Simulation summary

Within AM05, trigonal AsAlN$_2$ (space group P3m1) (same cell size and shape as InAlN$_2$) is found to have a near-Fermi-level density of states (DOS, window half-width ≈ 0.2 eV) of 0.187 states/eV per atom. rhombohedral BiAlO$_3$ (space group R3c) was studied in HSE06@PBE, where its calculated bandgap energy equals 4.05 eV. Within r2SCAN meta-GGA, tetragonal Ba$_2$PbGeO$_6$ (space group P4/mmm) is found to have a near-Fermi-level density of states (DOS, window half-width ≈ 0.2 eV) of 0.271 states/eV per atom. IrCoAl2 (space group P21) was studied in DFT (PBEsol), where its V/N equals 13.0 Å³/atom. Within DFT (PBEsol), tetragonal Fe$_2$Co$_3$Ni$_3$ (space group P$\bar{4}$m2) ((001)-plane biaxial strain: +2.25%) is found to have a near-Fermi-level density of states (DOS, window half-width ≈ 0.2 eV) of 0.746 states/eV per atom, a spin polarisation near the Fermi level of -49.49 %, a maximum local spin moment of 2.714 μ_B, a strain-induced change in total energy of 7.895 meV per atom and a mean in-plane stress σ$_∥$ (positive = tensile) of 5.168 GPa. Within r2SCAN meta-GGA, a sheet of WSSe (+2% biaxial strain in its plane) (remark: without LO-TO splitting) is found to have a maximum zone-center phonon frequency (no LO-TO splitting) of 410 cm-1. InCu7O4 (space group P2/m) (+3% biaxial strain in the (100) plane, other dimensions held) was studied in PBE+U, where its average electron effective mass equals 0.44 m₀. ScInN2 (space group P-6m2) (+1.2% uniaxial strain along [0001]) was studied in PET-OMat-S (machine-learned potential), where its V/N equals 14.5 Å³/atom. Within DFT (PBEsol), In2TlGaTe4 (space group I222) is found to have a length of lattice vector a of 6.903 Å, a b-axis length of 8.291 Å, a c-axis length of 8.321 Å, a crystallographic density D$_x$ of 7.073 g cm⁻³, a mean distance to the closest neighbouring atom of 2.882 Å and a minimum first-shell distance around In of 2.809 Å. Within HSEsol, monoclinic Li$_3$SbNi$_2$O$_6$ (space group C2/m) (ordering with C2/m symmetry, 67% of pairs unlike) is found to have a maximum local spin moment of 1.686 μ_B. Experiment gives Li3SbNi2O6 (C2/m) an ordered moment of 1.62 μB (for Ni, at a low temperature, by neutron diffraction, on a powder). monoclinic Zr$_2$SnMoSe$_8$ (space group P2/m) was studied in rVV10, where its formation energy per atom equals -0.79 eV/atom. Within DFT (PBE), rhombohedral Hg$_4$SeTe$_3$ (space group R3m) (-0.5% strain applied along the [0001] axis) is found to have an average strain perpendicular to the loading direction of 0.142 %. trigonal W$_3$TaS$_4$Se$_4$ (space group P3m1) (+1.6% biaxial strain in (0001), no Poisson relaxation) was studied in GFN1-xTB (tight binding), where its calculated bandgap energy equals 0.00 eV. Within PET-MAD-S 1.6+D3(BJ) (machine-learned potential), NaGaTe2 (space group I-42d) is found to have a V/N of 32.8 Å³/atom. Ba2PbTiO6 (space group Fm-3m) was studied in HSE06 hybrid DFT, where its calculated lowest direct bandgap equals 3.048 eV. Within GW (G₀W₀@PBE), wurtzite MgTe (+1.5% biaxial strain in (0001), no Poisson relaxation) is found to have a calculated bandgap energy of 3.33 eV. Measurements on unstrained MgTe (β, wurtzite, P63mc) find a band gap of 3.49 eV (direct). Within SevenNet-l3i5 (machine-learned potential), hexagonal AuCuAl$_2$O$_4$ (space group P$\bar{6}$m2) is found to have a lowest zone-centre optic mode frequency (negative when imaginary) of 67.96 cm-1. rhombohedral Sc$_3$GaAlN$_5$ (space group R3m) was studied in MACE-MPA-0 (machine-learned potential), where its c$_{44}$ equals 109.9 GPa, its ν$_H$ equals 0.258, its aggregate compressional wave velocity V$_P$ equals 8.886 km/s, its aggregate shear-wave velocity V$_S$ equals 5.078 km/s and its θ$_D$ from the mean sound velocity equals 766.8 K. cubic SrSnO$_3$ was studied in DFT (PBEsol), where its V/N equals 13.3 Å³/atom. In experiments on SrSnO3 (Pnma), the volume is 13.07 Å³/atom (diffraction). NaCl-type SrO was studied in revPBE+D3(BJ), where its harmonic mean of the directional hole effective masses equals 0.878 m₀, its G$_{VRH}$ equals 58.07 GPa, its E$_{VRH}$ equals 142.7 GPa, its c$_{11}$ equals 176.6 GPa and its c$_{12}$ equals 43.13 GPa. In the lab, it shows a shear modulus of 58.69 GPa (rock salt, single crystal, 298 K, Hill average from single-crystal constants, ultrasonic pulse), a Young's modulus of 146.9 GPa (240 K, Hill average of single-crystal elastic constants), a C11 of 170 GPa (298 K) and a C12 of 45 GPa (NaCl type, single crystal, 298 K). Within PW91, Fe4PtNi3 (space group I4/mmm) is found to have a near-Fermi-level density of states (DOS, window half-width ≈ 0.2 eV) of 0.632 states/eV per atom, a spin polarisation near the Fermi level of -32.20 % and a maximum local spin moment of 2.663 μ_B. Within DFT (PBEsol), tetragonal BeTe$_3$ (space group P$\bar{4}$2$_1$m) (remark: doubtful: the cell is unstable against strain in DFT) is found to have a c$_{11}$ of 38.84 GPa, a c$_{12}$ of 68.62 GPa, a c$_{13}$ of 18.19 GPa, a c$_{33}$ of 24.80 GPa and a c$_{44}$ of 3.55 GPa. Within DFT (PBEsol), Hf2ZrTiO8 (space group Pm) (+0.8% uniaxial strain along [010]) is found to have a length of lattice vector a of 5.321 Å, a b-axis length of 3.420 Å, a c-axis length of 7.540 Å, a crystallographic density D$_x$ of 7.797 g cm⁻³, a mean distance to the closest neighbouring atom of 2.019 Å and a minimum first-shell distance around Ti of 1.937 Å. trigonal TaWCrN$_3$ (space group P3m1) was studied in HSE06 hybrid DFT, where its maximum local spin moment equals 2.126 μ_B.